Calculated properties

| formula | space group | case | functional | remark | result | experimental value |
|---|---|---|---|---|---|---|
| ZnGe2P2 | I41/amd | - | r²SCAN | - | formation enthalpy -0.18 eV per atom | - |
| Ga2TlCsS4 | C2/c | - | HSE06 | - | calculated minimum vertical gap between the valence and conduction bands 3.33 eV; calculated band gap in the presence of spin-orbit coupling 3.15 eV | - |
| Bi2Pd | Pa-3 | no spin | r²SCAN | - | shear modulus 17.2 GPa; E 48.3 GPa | - |
| Al19ZrHfB42 | Pm | - | r²SCAN | - | net magnetic moment μ 0.00 Bohr magnetons per atom | - |
| scandium monoselenide | P63/mmc | - | r²SCAN | - | incompressibility 87 GPa | - |
| FeTaSb7B7F64 | Pm | - | r2SCAN+rVV10 | - | incompressibility 17 GPa | - |
| double perovskite IrCaBa2O6 | - | - | r²SCAN | - | formation enthalpy -2.39 eV per atom | - |
| Zn2Sr3As2Se2 | R-3m | - | r2SCAN+rVV10 | - | shear modulus 35 GPa; E 86 GPa | - |
| MgAc2SiN4 | I-4 | - | HSE06 | - | calculated minimum vertical gap between the valence and conduction bands 3.23 eV; calculated band gap in the presence of spin-orbit coupling 2.79 eV | - |
| Rh3Gd | R-3m | (10-10) surface | r²SCAN | - | E_surf 1.93 J/m2 | - |
| InZr4C3 | P63/mmc | - | r²SCAN | - | shear modulus 115 GPa; E 279 GPa | - |
| Sn3Ac | Pm-3m | (111) surface | r²SCAN | - | vacuum work function 3.49 eV | - |
| GeNb2Te4 | C2/m | (001) surface, another cut | r2SCAN+rVV10 | - | E_surf 0.31 J/m2 | - |
| Zr4Sc8Cs3O8N8 | R-3m | (0001) surface | r2SCAN+rVV10 | - | E_surf 0.38 J/m2 | - |
| MoW3Ta3LaSe14 | P-6 | - | HSE06 | - | calculated minimum vertical gap between the valence and conduction bands 1.63 eV; calculated band gap in the presence of spin-orbit coupling 1.17 eV | - |
| Al5Cu2Li3S10 | P21 | - | r²SCAN | - | ε∞ (r2SCAN) 4.74 | - |
| Na6SeS5 | P31m | - | G0W0 with the Bethe-Salpeter equation (from r2SCAN) | - | lowest zero-momentum exciton energy EX (G0W0/BSE) 2.96 eV; calculated binding energy of the exciton associated with the optical gap 0.90 eV | - |
| Ni6YSi6 | P4/nbm | - | r²SCAN | - | incompressibility 164 GPa | - |
| Mo24Se31 | R3 | - | r²SCAN | - | ρ_calc 6.33 g/cc; energy relative to the most stable decomposition products 66 meV/atom; E_coh 4.45 eV per atom; electronic DOS g(EF) 0.53 per eV per atom | - |
| skutterudite Sn3Ir2S3 | R-3 | - | an optimally tuned hybrid (PBE-based) | - | tuned short-range Hartree–Fock exchange fraction 17.7 %; WF spread Ω for the orbital used to tune the hybrid 5.51 Å² | - |
| NaAgAl2Se4 | I-4 | (101) surface, against: water | band alignment (HSE06, as a correction to r2SCAN+rVV10) | from the mean of two faces 1.0 eV apart | energy difference EC − E(H⁺/H₂) at pH 7 (HSE06, vacuum scale) 0.73 eV; E(O₂/H₂O) − EV (HSE06, pH 7) 0.89 eV; lower of the HER and OER driving forces at pH 7 for the most stable facet (HSE06) 0.73 eV | - |
| RuAc5S4 | I4/m | (001) surface | r²SCAN | - | adsorption energy E_ads of N at the r2SCAN level -1.22 eV | - |
| full-Heusler Fe2TiGe | Fm-3m | (110) surface, no spin | r²SCAN | - | vacuum work function 4.40 eV | - |
| AlMg2LiTe4 | I-4 | - | r²SCAN | - | ρ_calc 3.87 g/cc; energy relative to the most stable decomposition products 10 meV/atom; E_coh 3.16 eV per atom | - |
| InBiBa2SeS4 | Cmc21 | (112) surface | r2SCAN+rVV10 | - | E_surf 0.69 J/m2 | - |
| Re2AuPdN4 | Pm | - | r²SCAN | - | formation enthalpy 0.09 eV per atom | - |
| Be2Ge2AsP3 | Pc | - | G0W0 from r2SCAN (with r2SCAN's spin-orbit coupling added) | - | smallest direct bandgap in single-shot GW (G₀W₀) with spin–orbit effects 1.95 eV; calculated direct QP gap minus fundamental QP gap (G_0W_0, SOC included) 0.32 eV | - |
| Ag2MoO4 | Cmcm | - | HSE06 | - | calculated VBM–CBM gap 3.39 eV | Ag2MoO4 (Fd-3m): optical gap = 3.38 eV (the highest of five samples, the lowest being 3.30 eV, at an unstated temperature, by diffuse reflectance, on a powder) |
| Nb4Rh3O14 | P42/mnm | - | r²SCAN | - | cell volume per atom 11.3 Å3/atom | - |
| OsHfBa2O6 | Fm-3m | - | PBEsol | - | shear modulus 98 GPa; E 249 GPa | - |
| arsenic trioxide | Pna21 | - | r²SCAN | - | calculated VBM–CBM gap 4.48 eV | As2O3 (phase not stated): band gap = 4.0 eV |
| B10O9N4 | P-62m | (0001) surface | r²SCAN | - | E_surf 0.01 J/m2 | - |